First-principles data

compound, space group, system, theory, remark, E_vac − E_VBM [eV], experimental value
CdZn2S2Se(100) slab, "Imm2, #44", 3.9 Å slab, HSE06@PBE, -, 6.5, -
rock-salt PbSe(001) slab, -, 15.5 Å slab, PBEsol, -, 4.4, -
2H-CdI2, P-3m1, "sheet, 2 layers", PBEsol+D3(BJ), -, 6.1, -
PbSiGe2, P3m1, "(11-20) surface, 8.3 Å film", PBE, -, 4.5, -
Li2SiO3(110) slab, "Cmc21, #36", 9.3 Å slab, r2SCAN, -, 6.0, -
3R-MoS2, "R3m, #160", "freestanding sheet, 1 monolayer", LDA, -, 6.0, "MoS2 (2H monolayer, P63/mmc): ionisation energy 6.02 eV (monolayer, UPS)"
β-Li3Sb(110) slab, -, 18.5 Å slab, HSEsol, -, 4.3, "Li3Sb (α, Na3As type, P63/mmc): ionisation energy 3.9 eV (photoemissive threshold)"
Sr2OS(11-20) slab, "R-3m, #166", 7.9 Å slab, HSE06@PBE, -, 5.0, -
Cd4HgS5(11-20) slab, "R3m, #160", 8.4 Å slab, LDA, -, 6.0, -
BN, -, "freestanding sheet, at an in-plane biaxial strain of +1.6%", optB88-vdW, -, 6.1, -
Ge2Bi3SbTe8, "Pm, #6", "freestanding sheet, layer count 2", rev-vdW-DF2, doubtful, 4.9, -
GaAlO3(11-20) slab, "R3m, #160", 9.2 Å slab, TPSS, -, 6.8, -
monoclinic ZrO2(010) slab, "P21/c, #14", 5.2 Å slab, PBEsol, doubtful: the cell's symmetry or starting geometry may have kept it from a lower structure, 3.8, -
Sn2Ge2P2IBr, -, freestanding sheet, r2SCAN, doubtful, 5.5, -
HfO2, Pca21, "(100) surface, 10.6 Å film", HSE06@PBE, -, 8.3, -
CaMgSi, Pnma, "(001) surface, 8.2 Å film", PBE, -, 2.7, -